Computed values

rhombohedral barium titanate [R3m, no. 160]; PBEsol; mean electronic dielectric constant ε∞ 6.097; direction-averaged n(0) 2.469; birefringence Δn (ne − no) -0.084 [measured: BaTiO3 (P4mm): refractive index 2.4 (average index), size of the birefringence 0.064 (single crystal, at 600 nm); BaTiO3 (tetragonal perovskite, P4mm): electronic permittivity 5.3 (single crystal, ellipsometry)]
trigonal LiSbTe2 [P-3m1, no. 164]; PBEsol (remark: doubtful); mean electronic dielectric constant ε∞ 22.86; direction-averaged n(0) 4.781
monoclinic MgO6PV [Cm, no. 8]; LDA; mean electronic dielectric constant ε∞ 3.615; direction-averaged n(0) 1.901
Sc2MgO4 [Fd-3m]; PBEsol; mean electronic dielectric constant ε∞ 4.030; direction-averaged n(0) 2.007; birefringence Δn (ne − no) 0.000
monoclinic InN4Sc2Y [C2/m, no. 12]; PBEsol (remark: doubtful); mean electronic dielectric constant ε∞ 9.768
monoclinic PtS4Sn [P2/m, no. 10]; PBE+D3(BJ) (remark: doubtful); mean electronic dielectric constant ε∞ 12.33; direction-averaged n(0) 3.512
Ba4TeS3 [Pm-3m]; PBEsol; mean electronic dielectric constant ε∞ 5.368; direction-averaged n(0) 2.317; birefringence Δn (ne − no) 0.000
fluorite-type magnesium fluoride; PBEsol; mean electronic dielectric constant ε∞ 2.121; direction-averaged n(0) 1.456; birefringence Δn (ne − no) 0.000 [measured: MgF2 (P42/mnm): refractive index 1.39 (at 500 nm, wavelength approximate), size of the birefringence 0.012 (single crystal, at 589.3 nm); MgF2 (rutile, P42/mnm): electronic permittivity 1.9]
orthorhombic sodium chromate [Cmcm, no. 63]; PBEsol; mean electronic dielectric constant ε∞ 2.893; direction-averaged n(0) 1.701 [measured: refractive index 1.765 (powder, at 589 nm, least principal value, grain immersion in white light)]
tetragonal Au2KNa5O2 [I4/mmm, no. 139]; PBEsol (remark: doubtful); mean electronic dielectric constant ε∞ 5.919
tetragonal O8Si2TiZr [P-4m2, no. 115]; PBEsol; mean electronic dielectric constant ε∞ 2.454
rhombohedral lithium antimonate [R-3, no. 148]; PBE; mean electronic dielectric constant ε∞ 3.563; direction-averaged n(0) 1.887; birefringence Δn (ne − no) -0.215